[r2SCAN+rVV10] SbBr4 (space group Fd-3m), (511) surface: WF = 5.93 eV
[a learned potential, on a structure that the potential relaxed and DFT didn't] AlNiPrCaO6 (space group R3): volume after relaxation with a machine-learning interatomic potential instead of DFT = 10.21 Å3/atom, E_f (MLIP energy and geometry, not DFT-relaxed) = -2.765 eV per atom, MLIP energy above competing phases (MLIP-relaxed structure, no DFT relaxation) = 43 meV per atom
[Boltzmann equation in r2SCAN] Ta2PaB3O12 (space group C2/c), temperature: 300: avg. lattice thermal conductivity (LTC) at room temperature with the r2SCAN meta-GGA = 14.5 W/(m·K), smallest eigenvalue of the κ_L tensor at room temperature (r2SCAN-BTE) = 12.31 W/(m·K), κ_L anisotropy (max/min) at room temperature from the r²SCAN phonon BTE = 1.37, mean relative spectral width of the phonon modes at room temperature from Boltzmann transport theory at the r²SCAN level = 0.88 %, coherence fraction κ_C/(κ_P + κ_C) at room temperature from r2SCAN BTE calculations = 3.67 %
[r2SCAN+rVV10] Au3Ta (space group I4/mmm): net magnetization = 0.00 Bohr magnetons per atom
[r2SCAN+rVV10] HgMg3Te4 (space group P-43m): density = 4.83 g/cc, E_compound − E_competing phases = 10 meV per atom, cohesive energy = 2.83 eV per atom
[rev-vdW-DF2] Nb11Ta7Te24 (space group Pm): density = 8.20 g/cc, E_compound − E_competing phases = 21 meV per atom, N(E_F) = 0.51 per eV per atom
[HSE] YN (space group F-43m): calculated lowest direct bandgap = 3.26 eV, density = 4.71 g/cc, E_compound − E_competing phases = 287 meV per atom; vs lab value: YN (Fm-3m): smallest direct gap = 1.45 eV (powder, optical absorption edge), density = 5.89 g/cm³ (X-ray density)
[r2SCAN+DMFT at 600 K with a fixed double counting, paramagnetic, with an assumed rate for phonons] Fe7Te6 (space group Cmm2), double counting: fixed, bands: r2scan, kelvin: 600: DMFT resistivity at 600 K = 406 μΩ-cm, DMFT thermopower in the paramagnetic state at 600 K = -14 μV K⁻¹